Simulation summary

Q: What does SOGGA give for ordered Ta₀.₅Nb₀.₅RuCoAl (space group P-4m2) (superlattice, 1/1 stacking)?
A: The formation energy per atom is -0.49 eV/atom.

Task: estimate the MACE-MPA-0 (machine-learned potential) result for Pt2SnGeO2 (space group Pc) (1 + 1 superlattice).
Answer: formation energy per atom -0.72 eV/atom

Q: What does GGA-PBEsol give for Sr₄CdInSi₂ (space group Pmm2) (superlattice, 1/1 stacking)?
A: The formation energy per atom is -0.39 eV/atom.

Q: What does SevenNet-l3i5 (machine-learned potential) give for ordered CuAl₀.₅Ga₀.₅O₂ (space group P2/c) (superlattice, 2/2 stacking)?
A: The formation energy per atom is -1.70 eV/atom.

Task: estimate the GGA-PBEsol result for YInCO (space group P6₃mc).
Answer: formation energy per atom -1.18 eV/atom

Q: What does r²SCAN give for AgCuCoSn (space group Pmmm)?
A: The formation energy per atom is 0.28 eV/atom.

Task: estimate the r²SCAN+rVV10 result for YNi (space group P6₃/mmc).
Answer: formation energy per atom -0.29 eV/atom

Task: estimate the SevenNet-l3i5 (machine-learned potential) result for TaNbPd (space group P4/nbm) (superlattice, 2/2 stacking).
Answer: formation energy per atom -0.10 eV/atom

Q: What does SG4 give for Cu₂SnSTe₂ (space group Imm2) (remark: doubtful: it includes the strain energy of another functional's geometry)?
A: The formation energy per atom is -0.14 eV/atom.

Task: estimate the GGA-PBEsol result for NbMo₂ (space group P-3m1).
Answer: formation energy per atom -0.09 eV/atom

Task: estimate the GGA-PBEsol result for CoNiSi (space group Pnma).
Answer: formation energy per atom -0.58 eV/atom

Q: What does LAK give for Mg₂C₃ (space group C2/m)?
A: The formation energy per atom is 0.09 eV/atom.
In experiments on Mg2C3 (Pnnm), the formation enthalpy is 79.5 kJ/mol (298 K).

Q: What does r²SCAN give for CsAlBiH (space group P3m1)?
A: The formation energy per atom is -0.38 eV/atom.

Q: What does PET-OMat-S (machine-learned potential) give for Ni₂CuSn (space group Amm2)?
A: The formation energy per atom is -0.12 eV/atom.

Q: What does LDA give for Li2Lu2Pd2SiGe (space group P3m1) (3 + 3 superlattice) (remark: doubtful: it includes the strain energy of another functional's geometry)?
A: The formation energy per atom is -0.76 eV/atom.

Q: What does MACE-MPA-0 (machine-learned potential) give for NbMoAs₄ (space group P2/m) (superlattice, 1/1 stacking)?
A: The formation energy per atom is -0.41 eV/atom.

Q: What does r²SCAN give for TiNbAl2 (space group P4/mmm) (2 + 2 superlattice)?
A: The formation energy per atom is -0.41 eV/atom.

Task: estimate the GGA-PBEsol result for PuGaSn (space group P6/mmm) (superlattice, 1/1 stacking).
Answer: formation energy per atom -0.35 eV/atom

Task: estimate the HSE result for InBiSe₂ (space group R-3m).
Answer: formation energy per atom -0.39 eV/atom

Task: estimate the GGA-PBEsol result for CuAgCd₁₀ (space group P4/mmm) (superlattice, 1/1 stacking).
Answer: formation energy per atom 0.02 eV/atom

Task: estimate the LDA result for Ag₅Pd₅Sn₂ (space group Pmmm) (superlattice, 1/1 stacking).
Answer: formation energy per atom -0.23 eV/atom

Q: What does PET-OMAD-S (machine-learned potential) give for SrYLuH₈ (space group Pmm2) (superlattice, 2/2 stacking)?
A: The formation energy per atom is -0.37 eV/atom.

Task: estimate the MACE-MPA-0 (machine-learned potential) result for CrCoGa (space group I4mm).
Answer: formation energy per atom -0.04 eV/atom

Task: estimate the vdW-DF3-opt1 result for orthorhombic PtSi (space group Pnma) (remark: doubtful: it includes the strain energy of another functional's geometry).
Answer: formation energy per atom -0.67 eV/atom
Experimentally, it has a formation enthalpy of -120 kJ/mol (298.15 K).